Computed values

Task: estimate the HSE06+D3 result for BiSCl (P21/m, #11).
Answer: cell volume per atom 29 Å³/atom
In experiments on BiSCl (Pnma), the volume is 25.33 Å³/atom (diffraction).

Q: What does r2SCAN-L give for the sodium aluminum gallium selenide Na2AlGaSe4 (I-42m, #121)?
A: The formation energy per atom is -1.0 eV atom⁻¹.

Task: estimate the MACE-MPA-0 (machine-learned potential) result for the sodium zinc iridium hydride NaZnIrH6 (F-43m, #216).
Answer: lowest Γ-point phonon frequency excluding acoustic modes (imaginary reported as negative) -454.8 cm⁻¹

Q: What does DFT-PBEsol give for SrInClBr2 (P21/m, #11) (+1.2% biaxial strain in the (001) plane)?
A: The cell volume per atom is 33 Å³/atom.

Q: What does MS-PBEl give for Pb4O2SBr2 (C2/m, #12)?
A: The CBM effective mass is 0.30 m_e.

Q: What does optB88-vdW give for half-Heusler TiCoAs (F-43m, #216)?
A: The cell volume per atom is 15 Å³/atom.

Q: What does rVV10 give for SrGe2Cl6 (C2/m)?
A: The cell volume per atom is 27 Å³/atom.

Q: What does DFT-PBEsol give for AgBF4 (Cmcm) (on the lattice of NaBF4)?
A: The calculated lowest direct bandgap is 3.135 eV.